Simulation summary

1. Cu₃P₂Y (space group C2/m, monoclinic), (001) surface plane, 19.0 Å slab: HSE06 hybrid DFT (remark: doubtful: it includes the strain energy of another functional's geometry) surface energy γ 1.0 J/m^2
2. Al₅Mo (space group R-3c, rhombohedral), Cu_Mo, 1 of 8 replaced: r2SCAN+D3(BJ)-ATM+SOC substitutional energy 2.5 eV
3. CoFeGaTi (space group F-43m, cubic), (110) surface plane, 8.1 Å slab: r2SCAN meta-GGA (remark: doubtful) DOS near EF (about ±0.2 eV) 0.529 states/eV per atom, spin polarisation in the vicinity of the Fermi level -10.03 %, highest spin moment of any atom 2.427 μB
4. IrSi₂Y₂ (space group P4/mbm, tetragonal): SevenNet-0 (machine-learned potential) ΔHf -0.9 eV/atom
5. Sc6IrAg5 (space group Immm), Pt substituting for Ag (site 1 of 3), 1 in 10: DFT (PBEsol) DOS near EF (about ±0.4 eV) 0.787 states/eV per atom
6. ordered Hf₁.₅Ti₀.₅CN (space group C2/m, monoclinic), neutral Vac_Hf (site 3 of 4), relative to the pure elements, supercell of 48 atoms: SG4 (remark: doubtful: it includes the strain energy of another functional's geometry) defect formation enthalpy ΔHf 3.6 eV
7. C₄Ta₂TiW (space group I-4m2, tetragonal), (100) surface plane, 4.4 Å slab: r2SCAN meta-GGA (remark: doubtful) work function φ 3.3 eV
8. Co₃Ni (space group Pm-3m, cubic), (111) surface plane, 6.0 Å slab: rev-vdW-DF2 work function φ 5.4 eV
9. Ag₂S₃Si (space group Cmc2₁, orthorhombic), (100) surface plane, 17.1 Å slab: DFT-LDA (remark: doubtful: it includes the strain energy of another functional's geometry) surface energy γ 0.2 J/m^2
10. Ru2PtCuAl2 (space group Cmmm), (010) surface, 12.6 Å film: r2SCAN+D3(BJ)-ATM+SOC surface energy γ 2.7 J/m^2
11. VMoRu (space group P4/nmm), (001) surface, 9.2 Å film: HSE06 hybrid DFT DOS near EF (about ±0.2 eV) 0.511 states/eV per atom
12. Fe₂Sb₃ (space group R-3c, rhombohedral): PBEsol+DMFT computed Eg 0.0 eV
13. TiO2-II (space group Pbcn), Pt substituting for Ti, 1 in 8: r2SCAN meta-GGA computed largest gap near EF 1.861 eV, computed HOMO-LUMO gap 1.861 eV [experiment: TiO2 (Pbcn): band gap 3.18 eV (powder, nanostructure, valence-loss EELS and UV-VIS diffuse reflectance)]
14. Ca₂MgP₃Pt₇ (space group I-4m2, tetragonal), neutral Vac_Ca, relative to the pure elements, supercell of 26 atoms: DFT-LDA (remark: doubtful: it includes the strain energy of another functional's geometry) defect formation enthalpy ΔHf 4.8 eV
15. SeTa₂ (space group P4/nmm, tetragonal), As_Ta (14-fold site), 1 of 16 replaced: MS-PBEl DOS near EF (about ±0.4 eV) 0.568 states/eV per atom
16. ordered NbW₀.₅Mo₁.₅ (space group Cmmm, orthorhombic), (010) surface plane, 13.5 Å slab: DFT (PBEsol) surface energy γ 3.1 J/m^2